Simulation summary

According to PBEsol, a (110)-oriented surface of Co3Pt5 (P4/mmm, no. 123) (t_film = 3.8 Å) has a D(E) averaged from about 0.2 eV below to about 0.2 eV above E_F of 1.440 states/eV per atom, an electron spin polarization in an energy window around E_F of -54.93 % and a largest on-site spin moment of 2.101 μ_B. According to HISS, wurtzite-stannite Cu2HgGeS4 (Pmn21, no. 31) has a computed largest energy gap near the Fermi level of 1.842 eV and a computed energy gap between occupied and unoccupied states of 1.842 eV. Experimentally, it has a band gap of 1.6 eV (high-temperature orthorhombic). According to PBEsol, an Al dopant on a Mg site in Mg2Pt (I4/mcm, no. 140) (1 in every 16 substituted) has an energy of substitution of -0.16 eV. According to r2SCAN+D3(BJ)-ATM, a neutral As vacancy (next to 4 Nb and 2 Ta) in ordered Ta0.125Nb0.875As0.375P0.625 (C2, no. 5) (32-atom cell, μ_i = μ_i(pure element)) has a ΔE_f of 4.15 eV. According to LDA, neutral antisite Al on the W sublattice (next to 12 Al) in TiW2Al5 (P4/mmm, no. 123) (32-atom cell, μ_i = μ_i(pure element)) (remark: doubtful: it includes the strain energy of another functional's geometry) has a ΔE_f of 0.24 eV. According to r2SCAN+D3(BJ), a neutral O vacancy (next to 3 Y) in BaY2O4 (Cmcm, no. 63) (28-atom supercell) has a total spin moment per cell of 0.000 μ_B and a largest on-site spin moment of 0.000 μ_B. At the r2SCAN level, TiWN2 (P3m1, no. 156) shows a D(E) averaged from about 0.4 eV below to about 0.4 eV above E_F of 0.564 states/eV per atom. According to r2SCAN, a Ga dopant on a Hg site in beta-HgB4O7 (1 in every 4 substituted) (remark: doubtful: the result may have an error that comes from the set-up or the analysis) has a doped-site bond distance d_avg, averaged over the 5 nearest neighbours of 2.332 Å. At the HSE06 level, Pd substituting for Pt in TiNb2Pt (P42/mmc) (1 in 8) shows a D(E) averaged from about 0.4 eV below to about 0.4 eV above E_F of 0.555 states/eV per atom. According to OFR2, neutral interstitial Zr in Zr3TiWSi3 (P-6c2, no. 188) (32-atom cell, μ_i = μ_i(pure element)) (remark: doubtful: it includes the strain energy of another functional's geometry) has a ΔE_f of 3.68 eV. At the WC level, Ge2Te3 (R-3m) shows a D(E) averaged from about 0.2 eV below to about 0.2 eV above E_F of 0.528 states/eV per atom. According to r2SCAN, a neutral Mn vacancy in Rb2MnCl5Br (I4mm, no. 107) (36-atom cell, μ_i = μ_i(pure element)) has a ΔE_f of 6.34 eV. At the HSE06 level, NaSrBO3 (C2/m, no. 12) shows a computed band gap E_g of 5.54 eV. At the r2SCAN-L level, the (11-20) surface of Ni2AuInSb (P3m1) (8.5 Å film) shows a work function of 4.51 eV. According to PBEsol, a (110) film of CaYS2 (approximately 11 Å thick, {100} in cubic notation, with barium replacing the outermost calcium) (remark: doubtful) has a work function of 2.16 eV. At the r2SCAN+D3(BJ)-ATM level, a neutral interstitial N atom in Rh4ZnGe2 (P4/mmm, no. 123) (28-atom cell, μ_i = μ_i(pure element)) shows a ΔE_f of 2.46 eV. At the HSE06 level, a (001)-oriented surface of K2VBr6 (C2/m, no. 12) (t_film = 17.8 Å) shows an ionization energy of 6.85 eV. According to r2SCAN+rVV10, TiCr2MnO8 (Cm) has an average volume per atom of 11.0 Å³ per atom. At the LDA level, a (11-20)-oriented surface of Pb4SnS4Te (R3m, no. 160) (t_film = 8.5 Å) (remark: doubtful: the cells may differ in a second way, such as a distortion that only some of them made, so their differences needn't come from the stated change) shows a computed minimum direct band gap of 1.107 eV. At the HSE06 level, a Zn dopant on a Co site (6-fold site) in inverse spinel NiCo2O4 (Imma, no. 74) (1 in every 8 substituted) (remark: doubtful: the run may have ended in a false, metastable or unconverged electronic or spin state) shows a D(E) averaged from about 0.4 eV below to about 0.4 eV above E_F of 0.089 states/eV per atom and an electron spin polarization in an energy window around E_F of 89.27 %. At the r2SCAN level, Al7P2As3Sb2 (R3m, no. 160) shows a lattice constant a of 4.071 Å and a unit-cell parameter c of 70.04 Å. At the r2SCAN+SOC level, a (110)-oriented surface of LaZnSi (I41md, no. 109) (t_film = 6.0 Å) shows a computed band gap E_g of 0.00 eV. At the LDA+U level, a vanadium dopant on a Ti site in Sr2TiO3F2 (P4/nmm, no. 129) (25% V-doped) shows a total spin moment per cell of 1 μ_B and a largest on-site spin moment of 0.950 μ_B. According to r2SCAN, a (010)-oriented surface of Ba6Mg2In (Fmmm, no. 69) (t_film = 14.9 Å) has a work function of 2.41 eV. According to HSE06, a neutral Se vacancy (site 2 of 2) in Pb6S2Se3Te (P-1) (36-atom cell) has a computed largest energy gap near the Fermi level of 0.637 eV and a computed energy gap between occupied and unoccupied states of 0.637 eV. According to BEEF-vdW, a (0001)-oriented surface of Pd3Cu (P63/mmc, no. 194) (t_film = 8.9 Å) has a work function of 5.29 eV. According to LDA, a (001)-oriented surface of LaIr4Ge6 (I-42m, no. 121) (t_film = 4.5 Å) has a D(E) averaged from about 0.2 eV below to about 0.2 eV above E_F of 0.471 states/eV per atom. At the HSE06 level, ordered CsNa1.5Li0.5As (Pm, no. 6) shows a computed largest energy gap near the Fermi level of 0.845 eV and a computed energy gap between occupied and unoccupied states of 0.845 eV. At the LDA level, Rb4CdZnSn2 (C2/m) shows a computed largest energy gap near the Fermi level of 0.226 eV and a computed energy gap between occupied and unoccupied states of 0.226 eV. At the r2SCAN level, an Au dopant on a Pt site (9-fold site) in LaPt3B (P4mm, no. 99) (8.33% Au-doped) shows a D(E) averaged from about 0.4 eV below to about 0.4 eV above E_F of 0.328 states/eV per atom. At the PBEsol level, a (10-10)-oriented surface of V3Mo3Sb2 (R32, no. 155) (t_film = 8.1 Å) shows a work function of 4.16 eV. At the DD-RSH-CAM level, a P dopant on a Mg site in pyrite-type MgO2 (1 in every 8 substituted) (remark: doubtful) shows a computed largest energy gap near the Fermi level of 3.796 eV and a computed energy gap between occupied and unoccupied states of 3.796 eV. As measured, MgO2 (Pa-3) has an optical gap of 4.41 eV (nanostructure, UV-Vis absorption).